According to r2SCAN, Ba4HfZrTi2O12 in Amm2 (+2% biaxial strain in the (100) plane) (remark: doubtful) has a hole eff. mass (directional harmonic avg.) of 1.423 m0.
At the PBE level, B2 cobalt monosilicide (+2.4% biaxial strain in the (111) plane) (remark: without LO-TO splitting) shows an ω_max(Γ) of 315 cm^-1. Experimentally, unstrained CoSi (B20 cubic, P213) has a highest zone-centre phonon of 423.4 cm⁻¹ (single crystal, 40 K, inelastic neutron scattering).
According to PBEsol, PbCdSe2 in P4/mmm has a lowest zone-center optical phonon frequency (negative if imaginary) of 29.62 cm^-1.
At the PBEsol level, elemental silicon in C2/m (+0.8% biaxial strain in the (001) plane) (remark: without LO-TO splitting) shows an ω_max(Γ) of 529 cm^-1. Measurements on unstrained Si (diamond, Fd-3m) find a highest zone-centre phonon of 520.2 cm⁻¹ (single crystal, 298 K, Raman scattering).
According to MACE-MPA-0 (machine-learned potential), LiNbO3 in R-3c has a formation energy from the elements of -2.28 eV atom⁻¹. In the lab, LiNbO3 (hexagonal, R3c) shows a formation enthalpy of -1365.2 kJ/mol (298 K).
At the PBEsol level, CdHgTe2 in P-4m2 (+2% biaxial strain in the (100) plane) shows a total energy per atom referenced to zero strain of 5.165 meV/atom and a mean biaxial stress (tension positive) of 1.286 GPa.
At the PBE level, Ba2ZrHfO6 in P4/mmm (started as Pmmm) shows a volume of 15.0 Å³/atom.
According to r2SCAN, elemental lead in Fm-3m has a DOS within ~0.2 eV of EF of 0.483 states/eV per atom, a mean Fermi speed of 14.66 10⁵ m/s, a Drude plasma energy ħω_p averaged over directions of 9.493 eV and an orientation-averaged ρλ product of 8.189 10⁻¹⁶ Ω m². In the lab, it shows a plasma energy of 7.36 eV (from a Drude fit to permittivity).
According to PBEsol, In3GaAl2N6 in P3m1 has a volume of 13.1 Å³/atom.
According to PBE+D3(BJ), BiNbBr8 in C2/m (+0.75% biaxial strain in the (001) plane) has a calculated electronic band gap of 0.37 eV.
At the PBE level, FePb2TaO6 in Pmm2 shows a D_calc of 9.302 g/cm³, an average distance from each atom to its closest neighbor of 2.061 Å, a lattice parameter along the a axis of 3.980 Å, a lattice parameter b of 8.270 Å, a unit-cell edge length c of 4.052 Å and an avg. NN distance at the Fe site (6 neighbors) of 2.059 Å.
According to PBE, a sheet of GeSSe (+3% biaxial strain in its plane) has a lowest zone-center optical phonon frequency (negative if imaginary) of 125.9 cm^-1.
According to PBE, YScGaN3 in Pmmm has a D_calc of 5.568 g/cm³, an average distance from each atom to its closest neighbor of 2.248 Å, a lattice parameter along the a axis of 3.238 Å, a lattice parameter b of 4.704 Å, a unit-cell edge length c of 9.617 Å and an avg. NN distance at the Ga site (6 neighbors) of 2.270 Å.
At the revTPSS level, MgHg2Zn2S5 in Imm2 shows a formation energy from the elements of -0.61 eV atom⁻¹.
At the PBEsol level, NiCr2S4 in Fd-3m (remark: doubtful) shows a calculated electronic band gap of 0.00 eV.
According to PBE0, Mn2P2S3Se3 in Cm (-1% biaxial strain in the (001) plane) (remark: doubtful: the step to a band edge, which was taken from another method's bands, may not hold here) has a calculated minimum direct band gap of 3.049 eV.
At the LAK level, Ni3In2Sb2 in C2/m shows a DOS within ~0.2 eV of EF of 0.443 states/eV per atom.
According to PBEsol, HfMoN2 in P-3m1 has a DOS within ~0.2 eV of EF of 0.284 states/eV per atom.
At the SevenNet-l3i5 (machine-learned potential) level, MgZnO2 in Pmn21 shows a formation energy from the elements of -2.02 eV atom⁻¹.
According to PBE, TaNbSe5 in Amm2 (at 1.5 GPa) has a calculated electronic band gap of 0.00 eV.
At the GFN1-xTB (tight binding) level, W2Mo2S5Se3 in P3m1 (-3% biaxial strain in the (0001) plane) (remark: doubtful: it relaxed to a cell whose proportions differ from the given one's by over 8%) shows a total energy per atom referenced to zero strain of 21.09 meV/atom and a mean biaxial stress (tension positive) of -6.634 GPa.
According to PBE, NbCrN in P4/nmm (+2.4% biaxial strain in the (001) plane) has a lattice parameter along the a axis of 3.095 Å, a unit-cell edge length c of 7.271 Å, a D_calc of 7.577 g/cm³, an average distance from each atom to its closest neighbor of 2.066 Å, a minimum first-shell coordination distance d_min of Nb of 2.201 Å and a first-shell Nb bond distance (max.) of 2.276 Å. As measured, unstrained NbCrN (Z-phase, P4/nmm) has a = 3.037, c = 7.391 Å.
According to PBEsol, Al2ZrO5 in Cmcm has a hole eff. mass (directional harmonic avg.) of 1.127 m0.
At the optB88-vdW level, tin(II) oxide in Pbcm shows a calculated electronic band gap of 1.79 eV. In experiments on SnO (P4/nmm), the band gap is 0.7 eV (indirect, optical absorption).
At the PBEsol level, silicon(IV) oxide in Ima2 (+1.6% biaxial strain in the (001) plane) (remark: doubtful) shows a lattice parameter along the a axis of 9.980 Å, a lattice parameter b of 8.782 Å, a unit-cell edge length c of 5.169 Å and a lattice strain perpendicular to the (001) planes of 0.567 %.
According to PBEsol, Cu2GaAlO4 in P-3m1 has a C33 of 538.9 GPa and a C44 of 33.50 GPa.
According to HSE06+D3(BJ), La2TaSbO8 in Cm (+1% biaxial strain in the (010) plane) has a calculated electronic band gap of 4.78 eV.
According to r2SCAN, rock-salt burnt lime in Fm-3m (at 6 GPa) (remark: without LO-TO splitting) has an ω_max(Γ) of 325 cm^-1. Measurements on CaO (Fm-3m) at ambient pressure find a highest zone-centre phonon of 295 cm⁻¹ (infrared dielectric response).
According to PBEsol, La2MnFeO6 in R-3 (remark: not the ground state) has a magnetization M of 0.10 Bohr magnetons per atom.
At the MACE-MPA-0 (machine-learned potential) level, HgMg3S2Se2 in P3m1 shows a C44 of 15.17 GPa, a Hill-averaged Poisson ratio of 0.341, a polycrystalline P-wave velocity of 4.293 km s⁻¹, a transverse wave speed cT in a polycrystalline solid of 2.108 km s⁻¹ and a θD from the mean sound velocity of 237.3 K.
According to PBEsol, ZrSiN2O in Cc has a formation energy from the elements of -1.90 eV atom⁻¹.
At the PBE level, SrZn2Ge2 in I4/mmm (+1% uniaxial strain along [100]) shows a DOS within ~0.2 eV of EF of 0.225 states/eV per atom.